formula & symmetry & case & experiment & theory & remark & result \\
\hline
VSn$_3$S$_8$ & P2/m & -1.6% uniaxial strain along [010] & - & r2SCAN & - & net magnetic moment μ 0.08 μB per atom \\
TaCoB & Pmmn & - & - & PBE & - & cell length a 3.292 Å; unit cell dimension b 16.95 Å; lattice constant c 5.880 Å \\
HAsO3 & R-3 & - & - & r2SCAN & doubtful: it includes the strain energy of another functional's geometry & enthalpy of formation -0.86 eV/atom \\
MgPbZr$_2$O$_6$ & Pmm2 & - & - & PBEsol & - & conduction-band effective mass 0.55 mₑ \\
ordered WSe$_{1.25}$Te$_{0.75}$ & Cm & - & - & HSE06@PBE & doubtful: the k-points may have missed a band edge, or a crossing of bands & calculated band-gap energy 1.22 eV \\
L12 ScIn$_3$ & - & -3.6% uniaxial strain along [111], other dimensions held & - & PBEsol & - & electronic density of states near the Fermi level (within about 0.2 eV) 0.485 states/eV per atom; stress along the uniaxial loading direction (positive for tension) -4.421 GPa \\
ordered Sn$_{0.25}$Ge$_{0.75}$O$_2$ & Cmmm & -3% uniaxial strain along [001] & - & r2SCAN+D3(BJ) & - & conduction-band effective mass 0.26 mₑ \\
ZnTiO3 & Pna21 & +3% biaxial strain in the (001) plane & - & r2SCAN & - & lowest optical-branch frequency at the BZ center (negative for an imaginary mode) 68.38 1/cm \\
ordered InP$_{0.5}$As$_{0.5}$ & R3m & - & - & LDA & doubtful & G$_{VRH}$ 29.08 GPa; E$_{Hill}$ 75.72 GPa; elastic stiffness constant C$_{11}$ 108.3 GPa; elastic stiffness constant C$_{12}$ 47.56 GPa; elastic stiffness constant C$_{13}$ 36.08 GPa; elastic stiffness constant C$_{33}$ 117.1 GPa \\
Fe$_2$Co$_3$PtNi$_6$ & Pm & - & - & optB88-vdW & - & electronic density of states near the Fermi level (within about 0.4 eV) 1.068 states/eV per atom; spin polarization near E$_F$ -50.09 %; highest spin magnetic moment among all atomic sites 2.775 μB \\
Ca$_3$MgF$_8$ & Cmmm & - & - & AM05 & - & atomic volume 12.8 Å3/atom \\
BaAl$_2$ZrO$_6$ & R32 & at 2 GPa & - & PBEsol & - & lowest optical-branch frequency at the BZ center (negative for an imaginary mode) -234.0 1/cm \\
Cs$_2$PbSnBr$_6$ & P4/mmm & - & - & HSE06@PBE & - & calculated band-gap energy 1.67 eV \\
Ge$_4$NF$_4$Cl & - & nanosheet & - & PBE & doubtful & conduction band minimum below the vacuum level 1.85 eV \\
V2Nb3CN4 & Immm & - & - & PBE & - & atomic volume 10.2 Å3/atom \\
Ca2BiNbO6 & Pmm2 & - & - & PBE & doubtful & directional harmonic mean hole mass ⟨1/m$_h$*⟩⁻¹ 1.110 mₑ \\
K$_2$LiOs$_2$O$_6$ & R-3 & -2.4% uniaxial strain along [0001] & - & PBE & - & atomic volume 14.1 Å3/atom \\
ZrSi$_5$N$_8$ & R-3m & - & - & GFN1-xTB (tight binding) & - & elastic stiffness constant C$_{13}$ 139.2 GPa; elastic stiffness constant C$_{33}$ 440.9 GPa; elastic stiffness constant C$_{44}$ 139.1 GPa; ν (Hill average) 0.232; speed of sound (longitudinal, polycrystalline) 9.944 km s⁻¹; polycrystalline transverse sound velocity 5.876 km s⁻¹ \\
NaScN$_2$I$_2$ & P4/mbm & - & - & PBEsol & - & atomic volume 28.3 Å3/atom \\
Ga$_7$P$_4$As$_3$ & R3 & +1% biaxial strain in the (0001) plane, other dimensions held & - & PBEsol & - & average nearest-neighbor distance 2.388 Å; shortest center-to-vertex distance in the P coordination polyhedron 2.369 Å; longest P bond length in the first coordination shell 2.394 Å \\
pyrite-type PtP2 & Pa-3 & - & volume 15.40 Å³/atom (diffraction) & MACE-MPA-0 (machine-learned potential) & - & atomic volume 15.9 Å3/atom \\
aluminum antimonide & - & - & formation enthalpy -50.4 kJ/mol (zincblende, 298.15 K) & r2SCAN & - & enthalpy of formation -0.26 eV/atom \\
MnCoAs & P4/nmm & - & - & LDA & doubtful & electronic density of states near the Fermi level (within about 0.2 eV) 0.493 states/eV per atom; spin polarization near E$_F$ -28.15 % \\
ErNbO4 & I-4m2 & +2% biaxial strain in the (001) plane & - & SevenNet-l3i5 (machine-learned potential) & - & strain energy 8.965 meV per atom; average of the two in-plane principal stresses (tension taken as positive) 4.791 GPa \\
In$_8$P$_3$As$_2$Sb$_3$ & P3m1 & - & - & PET-MAD-S 1.6 (machine-learned potential) & - & bulk elastic modulus 53 GPa \\
rutile hafnium oxide & P4$_2$/mnm & - & HfO2 (phase not stated): formation enthalpy -271.5 kcal/mol (298 K) & PBE & - & enthalpy of formation -3.55 eV/atom \\
NbHf$_3$O$_8$ & C222 & +2.4% uniaxial strain along [100] & - & PET-MAD-S 1.6 (machine-learned potential) & - & strain energy 3.255 meV per atom; stress along the uniaxial loading direction (positive for tension) 3.181 GPa \\
germanium dioxide & I4$_1$/amd & on the lattice of TiO2 & unstrained GeO2 (P42/mnm): static permittivity 14.5 (single crystal, in the basal plane, infrared reflectance) & PBEsol & - & static ε$_r$ 14.0 \\
SiH & P-3m1 & -3% biaxial strain in the (0001) plane & unstrained SiH (P-3m1): volume 17.15 Å³/atom (diffraction) & PET-MAD-S 1.6+D3(BJ) (machine-learned potential) & - & atomic volume 16.2 Å3/atom \\
Ca2SbNbO6 & P4/mmm & - & - & MACE-MPA-0 (machine-learned potential) & without LO-TO splitting & highest phonon wavenumber at q = 0 (without LO–TO splitting) 569 1/cm \\
InAlN2 & R-3m & - & - & PET-OMat-S (machine-learned potential) & - & atomic volume 10.7 Å3/atom \\
MnBiO$_4$ & Cmcm & - & - & rSCAN & - & electronic density of states near the Fermi level (within about 0.4 eV) 0.492 states/eV per atom \\